Computed values

zinc selenide, +3% uniaxial strain parallel to [110] by r2SCAN+D3(BJ) → atomic volume 22.4 Å^3/atom [observed: unstrained ZnSe (F-43m): volume = 22.55 Å³/atom (diffraction)]
Ta3NbAs4 (C2) by DFT-r2SCAN → mean Ta–neighbor distance (6 nearest neighbors) 2.618 Å, mean Nb–neighbor distance (6 nearest neighbors) 2.621 Å
cubic MgHfIrAl (#216) by PET-OMAD-S (machine-learned potential) → compression modulus 146 GPa
orthorhombic Zn2InNO2 (#36), in the Zn2GaNO2 lattice by DFT-PBEsol → computed band gap E_g 0.34 eV
Zr3Nb3Ir2 (Pmm2), on the lattice of Ti3Nb3Ir2 by DFT-HSE06 → average DOS within approximately ±0.2 eV of the Fermi level 0.568 states/eV per atom
tetragonal Ca2CdIn (#123) by PET-OMat-S (machine-learned potential) → atomic volume 28.7 Å^3/atom
tetragonal NbPtSi2 (#129), in the NbNiSi2 lattice by DFT-HSE06 (remark: without LO-TO splitting) → highest-frequency Γ mode without LO–TO splitting 425 cm^-1
tetragonal Mg2AuCu (#123), in the Mg2AuAg lattice by DFT-HSE06 → computed band gap E_g 0.00 eV
trigonal Pb2CdS2Se (#164), at 3 GPa by DFT-r2SCAN (remark: without LO-TO splitting) → highest-frequency Γ mode without LO–TO splitting 260 cm^-1
tetragonal WPtCu (#107) by MACE-MPA-0 (machine-learned potential) → E_f -0.02 eV atom⁻¹
hexagonal InSnSb (#186), +2.4% uniaxial strain parallel to [0001] by PET-OMAD-S (machine-learned potential) (remark: without LO-TO splitting) → highest-frequency Γ mode without LO–TO splitting 131 cm^-1
tetragonal Zr4PtAg (#123) by EAM (force field) → atomic volume 21.2 Å^3/atom
MnP-type WP (Pnma), +2% biaxial strain in the (010) plane by DFT-r2SCAN → atomic volume 14.9 Å^3/atom [observed: unstrained WP (Pnma): volume = 14.39 Å³/atom (diffraction)]
thortveitite (scandium disilicate) (#12), biaxially strained by -1.5% in the (100) plane by DFT-r2SCAN (remark: without LO-TO splitting) → highest-frequency Γ mode without LO–TO splitting 1160 cm^-1
trigonal CuAu2BiIn (#156) by DFT-PBEsol → computed band gap E_g 0.00 eV
cubic Nb4Rh4Sn3Sb (#215), biaxially strained by +0.5% in the (111) plane by DFT-r2SCAN → lattice constant a 6.179 Å, calculated density 8.877 g/cm^3, ⟨d_NN⟩ 2.659 Å, min. Sn–1NN distance 2.679 Å, maximum first-shell Sn–neighbour separation r_max 2.686 Å, strain along the (111) plane normal -0.484 %
cubic MoMn2Al (#225), biaxially strained by -4.5% in the (001) plane by LAK (remark: doubtful) → atomic volume 14.9 Å^3/atom
orthorhombic La3AsS2 (#71) by DFT (LDA) → average DOS within approximately ±0.2 eV of the Fermi level 0.474 states/eV per atom
orthorhombic Sr2AuSb (#38) by PET-OMAD-S (machine-learned potential) → θ_D^el 187.9 K
trigonal ordered SnS0.5SeTe0.5 (#156) by DFT (LDA) (remark: doubtful: it relaxed to a cell whose proportions differ from the given one's by over 8%) → average DOS within approximately ±0.2 eV of the Fermi level 0.304 states/eV per atom
Nb5Mo3 (P4/mmm), -1% biaxial strain in the (100) plane by DFT (LDA) → average DOS within approximately ±0.2 eV of the Fermi level 0.743 states/eV per atom
trigonal InAl5P3Sb3 (#156) by DFT-HSE06 → computed lowest direct bandgap 0.289 eV
monoclinic TlSeO3F (#11) by N12 → m_e* 0.64 m_0
orthorhombic ordered K0.5Na0.5Mg0.25Zn0.75P (#42) by PET-MAD-S 1.6 (machine-learned potential) → atomic volume 21.6 Å^3/atom
monoclinic NiPt2Au9 (#12) by DFT-PBEsol → calculated density 19.04 g/cm^3, ⟨d_NN⟩ 2.780 Å, lattice constant a 4.916 Å, lattice constant b 8.513 Å, c 9.399 Å, conventional unit cell angle β 99.90 degrees
orthorhombic ordered Sn0.75Ge0.25O2 (#47) by DFT-r2SCAN → lattice constant a 3.126 Å, lattice constant b 6.587 Å, c 6.654 Å, calculated density 6.747 g/cm^3, ⟨d_NN⟩ 1.989 Å
tetragonal HfCuSi2 (#129) by r2SCAN+SOC → atomic volume 15.0 Å^3/atom
IrN2 (P21/c), +2.4% biaxial strain in the (010) plane, other dimensions held by DFT-PBEsol → frequency of the lowest Γ-point optical mode (negative values denote imaginary frequencies) 165.5 cm^-1
trigonal In7Pb2 (#162) by LDA (VWN) → average DOS within approximately ±0.4 eV of the Fermi level 0.461 states/eV per atom
cubic LiMgIrSn (#216) by DFT (LDA) (remark: without LO-TO splitting) → highest-frequency Γ mode without LO–TO splitting 370 cm^-1
orthorhombic scandium(III) selenide (#71), +0.5% uniaxial strain parallel to [010] by revM06 → computed band gap E_g 3.03 eV [observed: unstrained Sc2Se3 (Fddd): band gap = 2.13 eV]
cubic NbFeP (#216) by PET-OMat-S+D3(BJ) (machine-learned potential) (remark: without LO-TO splitting) → highest-frequency Γ mode without LO–TO splitting 334 cm^-1